Simulation summary

DFT (PBEsol) gives Te(Sb) (site 2 of 2) in Sb2 Zn3 [#2] (1 out of 12) an energy of substitution of 0.0 eV.

DD-r2SCANH predicts that Be(Al) (4-fold site) in brownmillerite-type Ca2Al2O5 (1 out of 8) (remark: doubtful) has a net spin magnetic moment per cell of 0.500 μB and a highest spin moment of any atom of 0.165 μB.

DFT (r2SCAN) gives the (100) surface of Cu1 Pd2 Zr1 [#139] (5.9 Å slab) a surface energy σ of 2.1 J m⁻².

DFT (PBEsol) gives a (001) surface slab of O2 Ti5 (approximately 8 Å thick, with Hf on the outermost Ti sites) an electronic DOS in a window of about ±0.2 eV centered on the Fermi energy of 0.854 states/eV per atom.

HSE06+D3(BJ) gives a neutral In interstitial in InBi4Se7 [P-3m1] (36-atom cell) an electronic DOS in a window of about ±0.4 eV centered on the Fermi energy of 0.233 states/eV per atom.

DFT (PBEsol) gives the (11-20) surface of Ag1 Ba2 Li1 P2 [#187] (6.7 Å slab) a CBM depth below vacuum of 2.4 eV.

hybrid DFT (HSE06) gives Cu2AlBS4 [I-4] an atomic volume of 16 Å³ per atom.

rMS-RPBEl gives Fe1 Ni1 Se4 [#12] (remark: doubtful: it includes the strain energy of another functional's geometry) an enthalpy of formation of -0.2 eV/atom.

DFT (r2SCAN) gives Al1 K1 O6 Ti2 [#15] an enthalpy of formation of -3.2 eV/atom.

DFT (r2SCAN) gives the (110) surface of Au1 Mg1 Pd1 Y1 [#216] (7.2 Å slab) an electronic DOS in a window of about ±0.2 eV centered on the Fermi energy of 0.609 states/eV per atom.

LAK gives In1 Ir4 Sc5 [#123] (remark: doubtful: it includes the strain energy of another functional's geometry) an enthalpy of formation of -1.1 eV/atom.

DFT (r2SCAN) predicts that As2 Co4 Hf1 [#136] (remark: doubtful) has a Voigt–Reuss–Hill shear modulus of 79.76 GPa, a Young's modulus (Voigt–Reuss–Hill average) of 208.1 GPa, an elastic stiffness constant C11 of 255.6 GPa, an elastic stiffness constant C12 of 143.0 GPa, an elastic stiffness constant C13 of 126.6 GPa and an elastic stiffness constant C33 of 297.0 GPa.

HISS predicts that the (010) surface of Si [#11] (hydrogen-terminated film, 11.5 Å thick) has a VBM depth below vacuum of 5.4 eV.

r2SCAN+D3(BJ)-ATM predicts that Al1 As2 B1 [#115] has an atomic volume of 18 Å³ per atom.

PBEsol+D3 gives Sb1 Se3 Si1 [#148] an effective mass of electrons of 0.15 m0.

DFT (r2SCAN) gives Ag(Pb) (6-fold site) in minium (Pb3O4) (1 out of 12) an energy of substitution of 3.9 eV.

HSE03 predicts that ordered PbS0.5Se0.5 [#129] has a calculated Eg of 0.7 eV. In experiments on PbS0.5Se0.5 (alloy, Fm-3m), the band gap is 0.33 eV (300 K).

DFT (LDA) predicts that Ti(W)[0] in N3 Nb1 Ti1 W1 [#156] (supercell of 24 atoms) has an electronic DOS in a window of about ±0.4 eV centered on the Fermi energy of 0.335 states/eV per atom.

hybrid DFT (HSE06) predicts that the (101) surface of Sn1 V2 [#139] (15.2 Å slab) has an electronic DOS in a window of about ±0.2 eV centered on the Fermi energy of 0.574 states/eV per atom.

r2SCAN+rVV10 gives Pb2CdSTe2 [P-3m1] an effective mass of electrons of 0.20 m0.

r2SCAN+SOC gives Nb3 Zn1 [#223] an electronic DOS in a window of about ±0.4 eV centered on the Fermi energy of 1.191 states/eV per atom.

DFT (r2SCAN) gives P(As) in gasparite-(La) (LaAsO4) (1 out of 4) an energy of substitution of -4.0 eV.

DFT (LDA) gives Nb2 Rh3 Zn1 [#123] an electronic DOS in a window of about ±0.2 eV centered on the Fermi energy of 0.808 states/eV per atom.

hybrid DFT (HSE06) predicts that Ag1 Ca1 Sr1 [#107] has an electronic DOS in a window of about ±0.4 eV centered on the Fermi energy of 0.716 states/eV per atom.